Sr8CaCu4Re3O24 (Pm-3m): theory against experiment

Volume
- calculated, r²SCAN: 12.71 Å³/atom
- calculated, r2SCAN+U: 12.76 Å³/atom
- expt.: 12.66 Å³/atom (diffraction)